DFT results

Q: What does GGA-PBEsol give for CoAl2 [P-3m1]?
A: The unit cell dimension a is 2.758 Å and the lattice parameter c is 6.062 Å.

Task: estimate the GGA-PBEsol result for a (110) surface slab of LaAu2 (slab thickness of about 8 Å).
Answer: unit cell dimension a 5.964 Å, b-axis length 5.964 Å, average nearest-neighbor distance 2.845 Å and thickness d from the bottommost to the topmost atom 6.769 Å

Q: What does GGA-PBEsol give for a substitutional Zn impurity at the Li site in cubic LiF [Fm-3m] (on 1 of 27 sublattice sites)?
A: The unit cell dimension a is 4.061 Å, the average distance from the dopant site to its 6 nearest neighbors is 2.213 Å and the lattice volume change on a per-atom basis is 4.004 %.

Task: estimate the GGA-PBEsol result for In substituting for Cd in defect chalcopyrite CdAl2S4 [I-4] (1 in 5).
Answer: unit cell dimension a 5.587 Å, lattice parameter c 10.04 Å, average distance from the dopant site to its 4 nearest neighbors 2.654 Å and lattice volume change on a per-atom basis 1.510 %

Q: What does GGA-PBEsol give for Nb substituting for Mo (next to 6 Si and 6 Ti) in ZrTi3Mo4Si8 [C2] (1 in 8)?
A: The unit cell dimension a is 5.906 Å, the b-axis length is 10.29 Å, the lattice parameter c is 8.459 Å, the average distance from the dopant site to its 12 nearest neighbors is 2.803 Å and the lattice volume change on a per-atom basis is 0.670 %.

Task: estimate the GGA-PBE result for B1 ZrC.
Answer: unit cell dimension a 4.701 Å, theoretical density 6.599 g cm⁻³, average nearest-neighbor distance 2.351 Å and shortest interatomic distance 2.351 Å
In experiments on ZrC (Fm-3m), a = 4.696 Å (polycrystal, 97.3% dense, XRD with Si internal standard) and the density is 6.59 g/cm³ (B1 (NaCl)).

Q: What does GGA-PBEsol give for a substitutional Cd impurity at the Sb site in a sheet of BiSbTe3 (on 1 of 4 sublattice sites)?
A: The unit cell dimension a is 4.264 Å, the b-axis length is 7.383 Å, the thickness d from the bottommost to the topmost atom is 7.445 Å, the average distance from the dopant site to its 6 nearest neighbors is 3.048 Å and the relative change in area per atom is -0.808 %.

Task: estimate the GGA-PBE result for cubic NaCd3 [Fm-3m].
Answer: unit cell dimension a 7.213 Å

Q: What does GGA-PBE give for GaAlSb2 [P-4m2]?
A: The unit cell dimension a is 4.404 Å and the lattice parameter c is 6.215 Å.

Q: What does r²SCAN give for a substitutional B impurity at the C site in calcite-type FeCO3 (dopant: B, 25%)?
A: The unit cell dimension a is 4.693 Å, the lattice parameter c is 14.90 Å, the average distance from the dopant site to its 3 nearest neighbors is 1.371 Å and the lattice volume change on a per-atom basis is -1.146 %.

Q: What does GGA-PBEsol give for Si substituting for C (4-fold site) in rhombohedral Al4C3 [R-3m] (under -1.5% of biaxial strain in the (0001) plane, 1 in 12)?
A: The unit cell dimension a is 3.289 Å, the lattice parameter c is 25.97 Å, the average distance from the dopant site to its 4 nearest neighbors is 2.208 Å and the lattice volume change on a per-atom basis is 3.494 %.

Task: estimate the GGA-PBEsol result for a substitutional Zn impurity at the Al site (site 2 of 2) in orthorhombic InGaAlAs3 [Pmm2] (dopant: Zn, 12.5%).
Answer: unit cell dimension a 4.075 Å, b-axis length 12.32 Å, lattice parameter c 5.834 Å, average distance from the dopant site to its 4 nearest neighbors 2.441 Å and lattice volume change on a per-atom basis -0.219 %

Task: estimate the GGA-PBEsol result for a substitutional Cu impurity at the Pb site (site 5 of 5) in triclinic Pb5SnS4Se2 [P1] (on 1 of 15 sublattice sites).
Answer: unit cell dimension a 4.175 Å, b-axis length 8.357 Å, lattice parameter c 9.376 Å, average distance from the dopant site to its 6 nearest neighbors 2.745 Å and lattice volume change on a per-atom basis -1.753 %

Task: estimate the GGA-PBEsol result for a substitutional S impurity at the As site in orthorhombic Al4P2AsSb [Pmm2] (on 1 of 4 sublattice sites).
Answer: unit cell dimension a 3.993 Å, b-axis length 7.991 Å, lattice parameter c 5.708 Å, average distance from the dopant site to its 4 nearest neighbors 2.445 Å and lattice volume change on a per-atom basis -1.201 %

Task: estimate the r²SCAN result for rhombohedral Ge3SiO8 [R-3].
Answer: unit cell dimension a 6.508 Å and lattice parameter c 8.148 Å

Task: estimate the GGA-PBE result for Ta substituting for Nb in NbSiC2 [P63mc] (1 in 8).
Answer: unit cell dimension a 3.225 Å, lattice parameter c 11.04 Å, average distance from the dopant site to its 4 nearest neighbors 2.085 Å and lattice volume change on a per-atom basis 0.032 %